Calculated properties

DFT (LDA) gives B2 YRh an average volume per atom of 18.8 Å³ per atom. In experiments on it, the volume is 19.77 Å³/atom (diffraction).

DFT (LDA) gives orthorhombic plumbous bromide an average volume per atom of 28.3 Å³ per atom. Experiment gives PbBr2 (Pnma) a volume of 30.34 Å³/atom (diffraction).

revPBE predicts that LiH (Fm-3m) has an average volume per atom of 8.4 Å³ per atom. Measurements on it find a volume of 8.16 Å³/atom (diffraction).

BLYP gives L12 LuPt3 (Pm-3m) an average volume per atom of 18.1 Å³ per atom. Experimentally, it has a volume of 16.33 Å³/atom (diffraction).